Computed values

PBEsol gives CHf₃N₃V (I4mm, no. 107) (remark: doubtful) a DOS within ~0.2 eV of EF of 0.419 states/eV per atom.

rev-vdW-DF2 predicts that GeSb₂Se₂Te₂ (R3m, no. 160) (biaxial ε∥ = +0.8%, (0001) plane) has an out-of-plane strain ε⊥ for the (0001) orientation of -0.893 %.

PBEsol gives CoPb₂S₄Zn (P4/mmm, no. 123) an atomic volume of 24.1 Å3/atom.

PBEsol predicts that CGe₅ (P3m1, no. 156) (remark: doubtful) has a DOS within ~0.2 eV of EF of 0.079 states/eV per atom.

r2SCAN predicts that Hf₂Si₄TaZr (Pmmm, no. 47) (at 12 GPa) has a DOS within ~0.2 eV of EF of 0.448 states/eV per atom.

PBE+D3(BJ) predicts that monoclinic InSe (C2/m, no. 12) has a lattice parameter a of 11.85 angstrom, a unit-cell parameter b of 4.127 angstrom, a lattice parameter c of 4.504 angstrom, a ρ of 6.251 g/cm³, a mean nearest-neighbour (NN) spacing of 2.683 angstrom and a ∠(a, c) of the conventional cell of 110.8 deg. In the lab, InSe (phase not stated) shows a density of 5560 kg/m³.

PBEsol+D3 predicts that As₂MgSi (P3m1, no. 156) has an atomic volume of 23.3 Å3/atom.

PET-OMat-S (machine-learned potential) predicts that CaFe₂O₆Pb (P4/mmm, no. 123) has an atomic volume of 11.7 Å3/atom.

SevenNet-l3i5 (machine-learned potential) gives ordered W₀.₅Mo₀.₅O₃ (P4mm, no. 99) (remark: without LO-TO splitting) a highest phonon wavenumber at q = 0 (without LO–TO splitting) of 979 cm-1.

HSE06@PBE predicts that spinel CdGa₂O₄ (Fd3̄m, no. 227) (uniaxial strain ε = +1% along [110]) (remark: doubtful: the k-points may have missed a band edge, or a crossing of bands) has a calculated E_gap of 3.00 eV. In the lab, unstrained CdGa2O4 (Fd-3m) shows a band gap of 3.5 eV (powder, diffuse reflectance).

PBEsol predicts that ordered Sn₀.₁₂₅Ge₀.₇₅Si₀.₁₂₅ (Cm, no. 8) ((001)-plane biaxial strain: +3%, cell clamped out of plane) has a DOS within ~0.2 eV of EF of 0.056 states/eV per atom and a mean biaxial stress (tension positive) of 4.106 GPa.

HSE06@PBE predicts that ordered Ge₁.₅Si₁.₅N₄ (P6̄, no. 174) has a calculated Eg (direct) of 4.510 eV.

rev-vdW-DF2 gives HgSnS2 (P-6m2) (on the lattice of CdSnS2) a DOS within ~0.2 eV of EF of 0.201 states/eV per atom.

r2SCAN gives O₆Si₂Sn (C2, no. 5) (remark: doubtful) a harmonic average of the effective mass of holes over crystal directions of 2.977 m_e.

PET-MAD-S 1.6 (machine-learned potential) predicts that Al₂HfTa (P3m1, no. 156) has a C11 of 127.6 GPa, a C12 of 162.8 GPa, a C13 of 63.28 GPa, a C33 of 249.1 GPa and a C44 of 21.00 GPa.

rigid-ion Morse (force field) predicts that Co₂O₄Si (Fd3̄m, no. 227) (biaxial ε∥ = +1.6%, (110) plane) has an E(ε) − E(0) of 5.055 meV atom⁻¹ and a mean biaxial stress (tension positive) of 5.107 GPa.

PET-MAD-S 1.6 (machine-learned potential) predicts that TiMo3N4 (P-6m2) has a K0 of 259 GPa.

PBEsol gives NbO₄V (Cmmm, no. 65) (uniaxial strain ε = +0.75% along [001]) a magnetic moment per atom of 0.30 μ_B/atom.

WC gives ZrV4C3 (P63/mmc) (at 5 GPa) a DOS within ~0.4 eV of EF of 0.702 states/eV per atom.

LAK gives CoFeMn (I4mm, no. 107) a magnetic moment per atom of 2.51 μ_B/atom.

PBEsol predicts that ordered Ta₀.₂₅Nb₀.₇₅C (R3̄m, no. 166) has a formation energy per atom of -0.65 eV atom⁻¹.

SCAN predicts that NaCl-type CaSe has a harmonic average of the effective mass of holes over crystal directions of 0.427 m_e.

PBEsol gives CaHLiO₄Si (P2₁, no. 4) an effective mass of electrons of 0.49 m_e.

PBE predicts that BaTiO3 (Amm2) has a calculated E_gap of 2.19 eV. In experiments on BaTiO3 (tetragonal, P4mm), the band gap is 3.3 eV.

LDA predicts that O₆PbSrTi₂ (I4̄2m, no. 121) (remark: doubtful) has a harmonic average of the effective mass of holes over crystal directions of 1.052 m_e.

LDA predicts that AgCuLa₂Si₂ (P6̄m2, no. 187) (uniaxial strain ε = +0.8% along [0001]) has a DOS within ~0.2 eV of EF of 0.662 states/eV per atom.

r2SCAN predicts that AgCd₄Ga₂Ir (R3m, no. 160) has a DOS within ~0.2 eV of EF of 0.376 states/eV per atom.

LDA gives perovskite-type NbO₃Rb (Amm2, no. 38) an atomic volume of 12.9 Å3/atom. As measured, it has a volume of 13.63 Å³/atom (300 K, diffraction).

rigid-ion Morse (force field) gives ordered Ge₀.₂₅Si₀.₇₅O₂ (C2, no. 5) (biaxial ε∥ = +1.6%, (001) plane) an E(ε) − E(0) of 0.804 meV atom⁻¹ and a mean biaxial stress (tension positive) of 0.497 GPa.

PBEsol predicts that Nb₂Si₄TaTi (Pmm2, no. 25) (uniaxial strain ε = -1% along [100]) has a maximum distance from Si to its first-shell neighbors of 2.943 angstrom and a mean ε_trans of 0.520 %.

PBE+U gives CoCrO₄V (Imma, no. 74) an atomic volume of 11.0 Å3/atom.

LDA gives NbO₆Pb₂Ti (P4/mmm, no. 123) ((110)-plane biaxial strain: +3.6%, cell clamped out of plane) a mean biaxial stress (tension positive) of 13.57 GPa.